Calculations on sp-beryllium phosphorus nitride with DFT-r2SCAN yield a static dielectric constant of 10.
Calculations on rhombohedral Na$_2$LiAlF$_6$ in R-3 with DFT-r2SCAN yield a static dielectric constant of 13.
Calculations on alpha-anhydrous beryllium sulfate with r2SCAN+rVV10 yield a static dielectric constant of 4.
With r2SCAN+rVV10, we obtain for MgBe2Cl6 in C2/m a static dielectric constant of 5.
Calculations on ZrTiO4 in P2/c with DFT-r2SCAN yield a static dielectric constant of 29. Experiment gives ZrTiO4 (disordered (high-temperature form), Pbcn) a static permittivity of 42.4 (ceramic, at 8.3 GHz, 94% dense, quenched, cation-disordered).
With r2SCAN+rVV10, we obtain for orthorhombic LiBe$_2$(BO$_3$)F$_2$ in Ccc2 a static dielectric constant of 3.
Calculations on half-Heusler ScNiSb in F-43m with DFT-r2SCAN yield a static dielectric constant of 21.
Calculations on Cs2HfO3 in Cmcm with r2SCAN+rVV10 yield a static dielectric constant of 11.
With DFT-HSE06, we obtain for tetragonal KCuO in I4/mmm a static dielectric constant of 6.
Calculations on orthorhombic LaO(ClO$_2$) in Pcca with r2SCAN+rVV10 yield a static dielectric constant of 10.
Calculations on 3R-ZrCl2 in R3m with r2SCAN+D4 yield a static dielectric constant of 9.
With DFT-r2SCAN, we obtain for Y2(CN2)3 in C2/m a static dielectric constant of 8.
With DFT-PBEsol, we obtain for cubic SrAlTcO$_6$ in F-43m a static dielectric constant of 26.
Calculations on Ca3WO6 in R3 with DFT-r2SCAN yield a static dielectric constant of 15. In experiments on Ca3WO6 (P21/c), the static permittivity is 15.3 (polycrystal, microwave dielectric measurement).
With DFT-HSE06, we obtain for Ta2Pd2GaAl in P-4m2 a static dielectric constant of 28.
With r2SCAN+rVV10, we obtain for rhombohedral K$_4$ZnP$_2$ in R-3m a static dielectric constant of 8.